* BaRhZn2 in R3m, on the lattice of BaRhCu2: HSE06 computed band gap 0.00 eV
* PdPtY2 in Fm-3m: PET-MAD-S 1.6 (machine-learned potential) volume 21.3 Å^3/atom
* Be3HgS4 in Cmmm: r²SCAN (remark: without LO-TO splitting) highest phonon wavenumber at q = 0 (without LO–TO splitting) 451 1/cm
* BiNbO4 in I4_1/a: HISS computed minimum vertical band gap 4.932 eV [lab value: BiNbO4 (P-1): band gap 3.36 eV (powder, diffuse reflectance)]